Computed values

crystal	space group	case	functional	remark	result	lab value
V2Sn3Se10	C2/m	-	rVV10	-	density of states within about 0.4 eV of the Fermi level 0.631 states/eV per atom; spin polarisation near the Fermi level 40.44 %; largest spin moment on one atom 1.045 μB	-
Sc3Au2AlZn3	Cm	-	DFT-r2SCAN	-	density of states within about 0.4 eV of the Fermi level 0.523 states/eV per atom	-
TaCoTe5	Cmcm	-	DFT-HSE06	-	density of states within about 0.4 eV of the Fermi level 0.333 states/eV per atom	-
MgZrCo4	F-43m	-	DFT-PBEsol	-	density of states within about 0.4 eV of the Fermi level 1.212 states/eV per atom; spin polarisation near the Fermi level -42.67 %; largest spin moment on one atom 0.888 μB	-
MnNi2Al3	P4/mmm	-	DFT-PBEsol	-	density of states within about 0.4 eV of the Fermi level 0.481 states/eV per atom; spin polarisation near the Fermi level -15.94 %; largest spin moment on one atom 2.075 μB	-
La3ScSn12	P4/mmm	neutral La vacancy (site 1 of 2), 32-atom cell	DFT-r2SCAN	-	density of states within about 0.4 eV of the Fermi level 0.510 states/eV per atom	-
AgAu3GeSb3	Pm-3m	-	DFT-PBEsol	-	density of states within about 0.4 eV of the Fermi level 0.461 states/eV per atom	-
Ca6Zn5Sn	Immm	-	BEEF-vdW	-	density of states within about 0.4 eV of the Fermi level 0.589 states/eV per atom	-
Y3Zn2Al3	Cmcm	-	DFT-PBEsol	-	density of states within about 0.4 eV of the Fermi level 0.703 states/eV per atom	-
HfTi3CN2	P1	-	DFT-PBEsol	-	density of states within about 0.4 eV of the Fermi level 0.348 states/eV per atom; energy of mixing from Hf4CN2 and Ti4CN2 in the P1 structure 23.42 meV/atom	-
Sr2PdSn3	Fmmm	-	DFT-HSE06	-	density of states within about 0.4 eV of the Fermi level 0.375 states/eV per atom	-
MoRu5Co	P3m1	-	DFT-HSE06	-	density of states within about 0.4 eV of the Fermi level 0.684 states/eV per atom; largest spin moment on one atom 2.224 μB	-
AgGaTe2	R3m	S substituting for Te (next to 1 Ag and 3 Ga), 1 in 14	revTPSS	-	density of states within about 0.4 eV of the Fermi level 0.282 states/eV per atom	-
CaFe2Ni3	P6/mmm	Na_Ca, on 1 of 6 sublattice sites	BEEF-vdW	-	density of states within about 0.4 eV of the Fermi level 0.773 states/eV per atom; spin polarisation near the Fermi level -62.47 %; net spin moment of the cell 42.7 μB; largest spin moment on one atom 2.769 μB	-
Sr2Au4ZnAl3	P-4m2	Ag_Au (site 2 of 3), x_Ag = 5%	DFT-HSE06	-	density of states within about 0.4 eV of the Fermi level 0.413 states/eV per atom	-
HfSeTe	P1	neutral Hf vacancy (site 1 of 5), 30-atom cell	r²SCAN+D3(BJ)	-	density of states within about 0.4 eV of the Fermi level 0.277 states/eV per atom	-
TbC3O6H3	R3m	-	BEEF-vdW	-	density of states within about 0.4 eV of the Fermi level 0.292 states/eV per atom; spin polarisation near the Fermi level -99.96 %; largest spin moment on one atom 5.785 μB	ordered moment = 8.86 μB (for Tb, 1.5 K, neutron powder diffraction in a 3 T field)
YPt3P	Pm	Se_P, on 1 of 6 sublattice sites	r²SCAN+rVV10+SOC	-	density of states within about 0.4 eV of the Fermi level 0.455 states/eV per atom	-
Zr3O	P6322	Re_Zr, on 1 of 18 sublattice sites	DFT-r2SCAN	-	density of states within about 0.4 eV of the Fermi level 0.612 states/eV per atom	-
WTi8CrC10	C2/m	neutral W-on-Ti antisite (site 2 of 4), 40-atom cell	DFT-HSE06	-	density of states within about 0.4 eV of the Fermi level 0.165 states/eV per atom; spin polarisation near the Fermi level -11.18 %; net spin moment of the cell 5.119 μB; largest spin moment on one atom 2.444 μB	-
Co2Cu2Al	R-3m	Ga_Al, on 1 of 7 sublattice sites	DFT-PBEsol	doubtful: the cells may be in different spin or electronic states, so their differences needn't come from the stated change	density of states within about 0.4 eV of the Fermi level 0.908 states/eV per atom; net spin moment of the cell 12.41 μB	-
SrMg11Ni	P-1	neutral Vac_Mg (next to 10 Mg), periodic cell with 26 atoms	HSEsol	-	density of states within about 0.4 eV of the Fermi level 0.441 states/eV per atom	-
Au12CuIn3	Amm2	-	DFT-r2SCAN	-	density of states within about 0.4 eV of the Fermi level 0.294 states/eV per atom	-
TaRh	P21/m	Zr_Ta, on 1 of 16 sublattice sites	DFT-PBEsol	-	density of states within about 0.4 eV of the Fermi level 0.738 states/eV per atom	-